We ran hybrid DFT (HSE06) on tetragonal hafnium vanadium antimonide HfVSb in I4/mmm ((110) biaxial strain, ε = -0.5%) and found that its volume is 18.8 Å³/atom.
When tetragonal Hf-Zr-Mg compound HfZr₂Mg₃ in I4/mmm ((110) biaxial strain, ε = -1%) is calculated with PET-OMAD-S (machine-learned potential), the volume is 20.9 Å³/atom.
We ran DFT (PBEsol) on tetragonal NaCs₂SbO₄ in I-4 and found that its volume is 21.4 Å³/atom.
We ran DFT (PBEsol) on monoclinic PtGe₇SeTe₇ in Cm and found that its volume is 24.4 Å³/atom.
When tetragonal strontium copper selenide SrCu₂Se₄ in I4₁/a is calculated with MACE-MPA-0 (machine-learned potential), the volume is 25.0 Å³/atom.
When trigonal sodium lithium niobium sulfide NaLiNb₂S₄ in P-3m1 is calculated with PET-OMAD-S (machine-learned potential), the volume is 16.4 Å³/atom.
We ran hybrid DFT (HSE06) on cubic Ti-Sn compound Ti₃Sn in Pm-3m ((001) biaxial strain, ε = -0.8%) and found that its volume is 17.8 Å³/atom.
We ran B1WC on trigonal Cs-K-Zn-Bi compound CsKZn₂Bi₂ in P-3m1 and found that its volume is 35.3 Å³/atom.
We ran TPSS on trigonal HfGeSi₂O₈ in P3 and found that its volume is 19.1 Å³/atom.
When trigonal Sn₂Al₃Ca₃SbO₁₄ in P321 is calculated with hybrid DFT (HSE06), the volume is 12.9 Å³/atom.
We ran DFT (PBEsol) on triclinic lithium lead manganese chloride Li₂PbMnCl₆ in P-1 (magnetic configuration: parallel) and found that its volume is 23.3 Å³/atom.
We ran DFT (PBEsol) on cubic Laves phase Al₂Ho (remark: not the ground state) and found that its volume is 19.5 Å³/atom.
When ZnO2 in Pa-3 (+1% uniaxial strain along [110]) is calculated with PET-OMat-S+D3(BJ) (machine-learned potential), the volume is 10.0 Å³/atom.
When HfTa3 in Fm-3m is calculated with sX-LDA, the volume is 17.8 Å³/atom.
We ran SevenNet-0 (machine-learned potential) on orthorhombic Zr₅C₄O in Immm and found that its volume is 13.0 Å³/atom.
We ran hybrid DFT (HSE06) on Sr5Ag in P4/mmm (+1% biaxial strain in the (100) plane) and found that its volume is 48.5 Å³/atom.
We ran DFT (LDA) on orthorhombic Zn₄SSe₃ in Pmn2₁ and found that its volume is 21.4 Å³/atom.
We ran CHGNet 0.3.0 (machine-learned potential) on monoclinic lithium chromium iron oxide Li₄CrFe₃O₈ in P2/m ((001) biaxial strain, ε = -2.4%) and found that its volume is 9.1 Å³/atom.
We ran DFT (PBEsol) on monoclinic InCu₂BSe₄ in C2 (remark: doubtful: it relaxed to a cell whose proportions differ from the given one's by over 8%) and found that its volume is 20.2 Å³/atom.
We ran DFT (PBEsol) on Li7Mg5Ni4Ag2 in Cm (-1% biaxial strain in the (001) plane) and found that its volume is 14.6 Å³/atom.
We ran MACE-MPA-0+D3(BJ) (machine-learned potential) on tetragonal scandium lead tantalum oxide ScPb₂TaO₆ in I4/m and found that its volume is 13.5 Å³/atom.
When monoclinic Ag-In compound Ag₅In₃ in C2/m is calculated with DFT (r2SCAN) (remark: doubtful: the cells may differ in a second way, such as a distortion that only some of them made, so their differences needn't come from the stated change), the volume is 19.5 Å³/atom.
When hexagonal zirconium cobalt tin silicide ZrCo₆Sn₄Si₂ in P-6m2 is calculated with PET-OMat-S (machine-learned potential), the volume is 14.8 Å³/atom.
We ran r²SCAN+D3(BJ) on rhombohedral Se in R-3m (at 8 GPa) and found that its volume is 21.5 Å³/atom. In experiments on Se (P21/c) at ambient pressure, the volume is 29.81 Å³/atom (299 K, diffraction).